First-principles data

Lu4 Pd3 (I4/mmm), compare: mixture / RPBE / RPBE equilibrium volume: 22.76 A^3/atom / E_form (GGA-RPBE): -0.753 eV per atom
TiGeSb (Pnma), compare: structure / RPBE / RPBE equilibrium volume: 19.75 A^3/atom / E_form (GGA-RPBE): -0.351 eV per atom [observed: TiGeSb (P4/nmm): volume 18.76 Å³/atom (295 K, diffraction)]
Al12 W1 (Im-3), compare: mixture / RPBE / RPBE equilibrium volume: 17.11 A^3/atom / E_form (GGA-RPBE): -0.073 eV per atom
Al2 O5 Sr2 (Ima2), compare: mixture / RPBE / RPBE equilibrium volume: 13.16 A^3/atom / E_form (GGA-RPBE): -2.724 eV per atom
ε-Ti2N, compare: elements / RPBE / RPBE equilibrium volume: 12.65 A^3/atom / E_form (GGA-RPBE): -1.187 eV per atom [observed: volume 12.37 Å³/atom (diffraction), formation enthalpy -397.4 kJ/mol, or -1.373 eV/atom (handbook value quoted as experimental)]
cubic perovskite BaTiO3, compare: structure / RPBE / RPBE equilibrium volume: 13.34 A^3/atom / E_form (GGA-RPBE): -2.887 eV per atom [observed: volume 12.89 Å³/atom (diffraction); BaTiO3 (P4mm): formation enthalpy -1659.8 kJ/mol (298 K)]
B20 PtGa, compare: structure / RPBE / RPBE equilibrium volume: 15.68 A^3/atom / E_form (GGA-RPBE): -0.614 eV per atom [observed: formation enthalpy -115 kJ/mol (give or take 0.024, by direct synthesis calorimetry)]
H3 Ni1 Pr1 (Cmcm), compare: mixture / RPBE (remark: 4f levels left out) / RPBE equilibrium volume: 11.07 A^3/atom / E_form (GGA-RPBE): -0.341 eV per atom